{"formula": "BaIr3O6", "sg": "Cmcm", "xc": "DFT-r2SCAN", "remark": "the magnetic order is undecided", "maximum atomic magnetic moment μ_max [μB]": 0.16, "magnetisation μ_0M [T]": 0.08, "unsigned degree of spin polarisation at E_F [%]": 66, "lowest energy among non-FM spin configurations, referenced to FM [meV per magnetic atom]": 0.0}
{"formula": "Mn2O5Ti", "sg": "Cmcm", "xc": "DFT-HSE06", "maximum atomic magnetic moment μ_max [μB]": 3.26, "magnetisation μ_0M [T]": 0.00, "lowest energy among non-FM spin configurations, referenced to FM [meV per magnetic atom]": -42}
{"formula": "Ag2MnO6Te", "sg": "P6322", "xc": "r2SCAN+U+rVV10", "maximum atomic magnetic moment μ_max [μB]": 2.64, "magnetisation μ_0M [T]": 0.00, "lowest energy among non-FM spin configurations, referenced to FM [meV per magnetic atom]": -1}
{"formula": "orthorhombic FeLaO3", "xc": "DFT-r2SCAN", "maximum atomic magnetic moment μ_max [μB]": 3.80, "magnetisation μ_0M [T]": 0.00, "lowest energy among non-FM spin configurations, referenced to FM [meV per magnetic atom]": -311, "experiment": "ordered moment 4.6 μB (for Fe), saturation magnetisation 0.008294 T (weak ferromagnetism of canted antiferromagnet)"}
{"formula": "CdCl2-type I2Ni", "xc": "DFT-r2SCAN", "maximum atomic magnetic moment μ_max [μB]": 1.42, "magnetisation μ_0M [T]": 0.00, "lowest energy among non-FM spin configurations, referenced to FM [meV per magnetic atom]": -5, "experiment": "ordered moment 1.6 μB (for Ni, 4.2 K, neutron diffraction)"}
{"formula": "monoclinic CoO6Sr2W", "xc": "r2SCAN+U", "maximum atomic magnetic moment μ_max [μB]": 2.62, "magnetisation μ_0M [T]": 0.00, "lowest energy among non-FM spin configurations, referenced to FM [meV per magnetic atom]": -8, "experiment": "ordered moment 2.35 μB (powder, for Co, 4 K, neutron diffraction)"}
{"formula": "Al2CoPt2", "sg": "I4/mmm", "xc": "DFT-r2SCAN", "maximum atomic magnetic moment μ_max [μB]": 1.00, "magnetisation μ_0M [T]": 0.00, "unsigned degree of spin polarisation at E_F [%]": 0.00, "lowest energy among non-FM spin configurations, referenced to FM [meV per magnetic atom]": -8}
{"formula": "Tl23Cu8MoIBr47", "sg": "P1", "xc": "r2SCAN+U+rVV10", "remark": "the magnetic order is undecided", "maximum atomic magnetic moment μ_max [μB]": 2.32, "magnetisation μ_0M [T]": 0.01, "lowest energy among non-FM spin configurations, referenced to FM [meV per magnetic atom]": 0.0}